{"formula": "HoAsS4", "sg": "I41/acd, No. 142", "xc": "r²SCAN+rVV10", "calculated density [g cm⁻³]": 4.38, "signed distance to the hull of all other phases (positive above) [meV/atom]": 82}
{"formula": "KPF6", "sg": "R-3, No. 148", "xc": "r²SCAN+rVV10", "cell volume per atom [Å³ per atom]": 12.4, "measured": "KPF6 (Pa-3): volume = 14.32 Å³/atom (diffraction)"}
{"formula": "Sr3RuC4N4", "sg": "P1, No. 1", "xc": "r2SCAN", "electronic part of the relative permittivity (ε_el)": 5.17}
{"formula": "BrF3", "sg": "P212121, No. 19", "xc": "r²SCAN+rVV10", "cell volume per atom [Å³ per atom]": 16.1, "measured": "BrF3 (Cmc21): volume = 16.07 Å³/atom (diffraction)"}
{"formula": "TiPdCa2O6", "sg": "P21/m, No. 11", "case": "gap: HSE06, wavelength: 589, thickness: 500", "xc": "r²SCAN with independent particles and HSE06's gap, where absorption reaches 1 per μm", "remark": "0.35 eV above the gap", "photon energy at which the absorption coefficient reaches 1 μm⁻¹ [eV]": 2.17}
{"formula": "WNbK3O7", "sg": "Cm, No. 8", "xc": "at 0 K, r²SCAN", "maximum clamped Pockels coefficient r^S [pm/V]": 47.77, "largest product of refractive index cubed and clamped Pockels coefficient [pm/V]": 391.3, "maximum clamped n³r/ε (ε along the applied field) [pm/V]": 12.34}
{"formula": "AlBa2H7", "sg": "C2/c, No. 15", "xc": "G0W0 with spin-orbit coupling", "calculated bandgap [eV]": 5.05}
{"formula": "NaHoIn6", "sg": "P4/mmm", "xc": "r2SCAN", "cell volume per atom [Å³ per atom]": 24.8}